Calculated properties

[HSE06] Nb3CrC4 in Pm-3m, -1% biaxial strain in the (001) plane: total magnetic moment per atom = 0.3 μ_B/atom
[GGA-PBEsol] Ni2CoPt6Mg3 in C2/m: total magnetic moment per atom = 0.3 μ_B/atom
[OFR2] iron monoxide (FeO) in Cmc21, constrained to the MnO lattice: total magnetic moment per atom = 0.0 μ_B/atom
[AM05] Pt4VMnNb2 in Cmmm: total magnetic moment per atom = 0.3 μ_B/atom
[HSE06] D019 Fe3Sn in P63/mmc, +2.4% biaxial strain in the (0001) plane: total magnetic moment per atom = 2.2 μ_B/atom [lab value: Fe3Sn (P63/mmc): net moment 1.7 μB/atom (at 2 K, by SQUID magnetometry, on a single crystal)]
[BLYP] Al4Co5MnFe2 in I4/mmm: total magnetic moment per atom = 1.0 μ_B/atom
[LDA+U] FeLiF4 in Cmmm, +1.6% [100] uniaxial strain: total magnetic moment per atom = 0.0 μ_B/atom
[PBEsol+SOC] manganese selenogallate (MnGa2Se4) in I-42m: total magnetic moment per atom = 0.0 μ_B/atom
[HSE06] FeMgF6 in R-3: total magnetic moment per atom = 0.5 μ_B/atom
[r2SCAN+D3(BJ)] VAlGaInAs4 in Pm, +0.8% [100] uniaxial strain: total magnetic moment per atom = 0.2 μ_B/atom
[N12] SnNi10Si in C2/m: total magnetic moment per atom = 0.0 μ_B/atom
[GGA-PBEsol] MoCs2F5 in P4/mmm, +1.5% equibiaxial strain in (001), other strain components zero (remark: not the ground state): total magnetic moment per atom = 0.4 μ_B/atom
[GGA-PBEsol] Fe5MoGe2 in P-4m2: total magnetic moment per atom = 1.1 μ_B/atom
[vdW-DF-C09] Li3CrMo2O6 in C2/m (remark: not the ground state): total magnetic moment per atom = 0.1 μ_B/atom
[GGA-PBEsol] NiPt2W in I-4m2, constrained to the TaPt2Ni lattice: total magnetic moment per atom = 0.0 μ_B/atom
[HSE06] Mg2MnI6 in C2/m, on the lattice of Mg2CaI6: total magnetic moment per atom = 0.6 μ_B/atom